Calculated properties

In experiments on BiVO4 (C2/c), the bulk modulus is 150 GPa. When tetragonal zircon BiVO4 [I41/amd] is calculated with SCAN, Reuss's bound, as under hydrostatic pressure, the K0 is 121 GPa. In the lab, NdVO4 (I41/amd) shows a = 7.331, c = 6.436 Å (powder). We ran PBE0 on NdVO4 [I41/amd] and found that its lattice parameter a is 7.357 Å and its cell length c is 6.416 Å. We ran r2SCAN+D4 on half-Heusler TiCoSb [F-43m] and found that its formation enthalpy is -0.67 eV atom⁻¹. Experimentally, CoCO3 (R-3c) has a formation enthalpy of -713 kJ/mol (298 K). When CoCO3 [R-3c] is calculated with optB86b-vdW, the formation enthalpy is -1.20 eV atom⁻¹.